1. tetragonal Ti2IrRh9 (P4/mmm), neutral Rh on the Ir site, vs. pure elements, 48 atoms/cell: GGA-PBEsol defect formation enthalpy ΔH_f 0.0 eV
2. NbPd (C2/m): PET-MAD-S 1.6 (machine-learned potential) modulus of rigidity (Hill average) 48.35 GPa, Hill-averaged Young's modulus 133.0 GPa, ν (Hill average) 0.375, longitudinal wave speed c_L in a polycrystal 4.910 km/s, shear sound speed (polycrystalline) 2.195 km/s, Debye temperature (elastic) 289.6 K
3. tetragonal HfCoSi (P4/nmm), (100) slab, t_film = 11.1 Å: HSE calculated VBM–CBM gap 0.0 eV
4. TiCu3Al2 (P63/mmc), In substituting for Al, 1 in 12: HSE (remark: doubtful: it includes the strain energy of another functional's geometry) substitutional energy 0.7 eV
5. trigonal Sc3Si5 (P31m), neutral Si self-interstitial, 24-atom host supercell, Sc-rich regime: AM05 (remark: doubtful: it includes the strain energy of another functional's geometry) defect formation enthalpy ΔH_f 2.5 eV
6. TiFe2Si (Fm-3m), (110) surface, 4.0 Å film: PBEsol+DMFT max. long-lived d moment (PM state) 0.661 μB, max. instantaneous d moment 1.843 μB, quasi-particle mass in units of the bare band mass 1.832
7. NpIrSn (P-62m), Ga substituting for Sn, 16.7% Ga: HSE density of electronic states g(E) within roughly 0.4 eV on either side of the Fermi level 0.288 states/eV per atom, spin polarization near the Fermi level 18.68 %, total magnetic moment per cell 18.77 μB, maximum local spin moment 3.070 μB
8. monoclinic Sr3Mg2In9 (C2/m), Ag at the In position (8-fold site), substitution level 1/18: GGA-PBEsol density of electronic states g(E) within roughly 0.4 eV on either side of the Fermi level 0.357 states/eV per atom
9. monoclinic Na2MgZrSe4 (P2/m), neutral Mg monovacancy, vs. pure elements, 32 atoms/cell: GGA-PBEsol defect formation enthalpy ΔH_f 4.5 eV
10. cubic Sr8N4O (F-43m), (001) slab, t_film = 16.2 Å: LDA (remark: doubtful: it includes the strain energy of another functional's geometry) surface formation energy 0.5 J m-2
11. hexagonal La2PdCuGe2 (P-6m2), (11-20) slab, t_film = 8.6 Å: r²SCAN WF 3.8 eV
12. trigonal Ba3ScBi2O9 (P-3m1), neutral Bi monovacancy, 30 atoms per supercell: r²SCAN mean outward displacement of first-shell atoms from the defect site 0.153 angstrom, largest atomic shift in the host crystal 0.349 angstrom
13. orthorhombic Cu3AsS4, Te at the S position (site 2 of 3), substitution level 1/16: PET-OMAD-S (machine-learned potential) substitutional energy 0.9 eV
14. WMoVSe6, neutral Se vacancy (next to 1 V and 2 W) in a sheet, 27-atom cell: r²SCAN vertical distance between the top and bottom atoms 3.416 angstrom, mean outward displacement of first-shell atoms from the defect site 0.043 angstrom, largest atomic shift in the host crystal 0.110 angstrom
15. rhombohedral Ta2Cr2O11 (R-3m): N12-SX calculated smallest direct gap 3.225 eV
16. tetragonal Ti2RhPtCu2Al2 (P-4m2), neutral Cu monovacancy (site 2 of 2), 32 atoms per supercell: r²SCAN density of electronic states g(E) within roughly 0.4 eV on either side of the Fermi level 0.580 states/eV per atom
17. CaGeO3 perovskite (Pnma), Cu substituting for Ca, 1 in 8: r2SCAN+D3(BJ)-ATM calculated maximum bandgap in the neighbourhood of the Fermi energy 1.783 eV, calculated occupied-unoccupied gap 0.995 eV
18. tetragonal MgAg2I4 (I-42m): PET-MAD-S 1.6 (machine-learned potential) bulk modulus B_0 13 GPa
19. monoclinic Y2Pd2Cu3 (C2/m): GGA-PBEsol average volume per atom 17 Å³ per atom
20. stannite Cu2ZnSnS4, Se at the Zn position, substitution level 1/4: SevenNet-l3i5 (machine-learned potential) substitutional energy 2.8 eV
21. V4InC2Sb (P-6m2), Zn substituting for In, 1 in 4: HSE substitutional energy 0.1 eV
22. orthorhombic Ti2Pt3 (Cmcm), (001) slab, t_film = 9.2 Å: HSE12 calculated VBM–CBM gap 0.0 eV
23. 4H-SnS2, Cr at the Sn position, substitution level 1/8: r2SCAN+rVV10 (remark: doubtful: the moment doesn't fit the electron count, so bands are partly filled on this k-mesh) total magnetic moment per cell 2.435 μB, maximum local spin moment 2.778 μB
24. monoclinic ZrTe3 (P2_1/m), P at the Te position (site 3 of 3), substitution level 1/24: PET-OMat-S (machine-learned potential) (remark: doubtful: it includes the strain energy of another functional's geometry) substitutional energy 1.6 eV
25. HfGeO4 (I41/a), Mn substituting for Hf, 1 in 4: vdW-DF total magnetic moment per cell 3 μB, maximum local spin moment 2.856 μB
26. tetragonal Cu8Ni4InSn3 (I4mm): r²SCAN formation energy per atom 0.0 eV per atom
27. IrRh2, (001)-oriented slab, thickness ≈ 11 Å, Cu substituted for the outermost Ir: HSE WF 4.9 eV
28. tetragonal Ag3Cu2 (P4/nmm), (101) slab, t_film = 5.6 Å: HSE (remark: doubtful) WF 4.3 eV
29. LaIrAl, (010)-oriented slab, ~8 Å thick, indexed on the ordered crystal's axes, outermost Al replaced by Ga: r²SCAN WF 3.0 eV
30. NiSnSb (Pmn21): PBEsol+DMFT max. long-lived d moment (PM state) 0.025 μB, max. instantaneous d moment 0.966 μB
31. tetragonal SrTiO3 (I4/mcm), Pb at the Sr position, substitution level 1/8: r2SCAN+rVV10 calculated maximum bandgap in the neighbourhood of the Fermi energy 2.344 eV, calculated occupied-unoccupied gap 2.344 eV; vs experimental value: undoped SrTiO3 (perovskite, I4/mcm): band gap 3.22 eV (single crystal, 8 K, photoluminescence)
32. tetragonal AlN (P4_2/mnm), (110) slab, t_film = 16.8 Å: HSE12s calculated smallest direct gap 3.897 eV; vs experimental value: AlN (F-43m): smallest direct gap 5.93 eV (film, spectroscopic ellipsometry)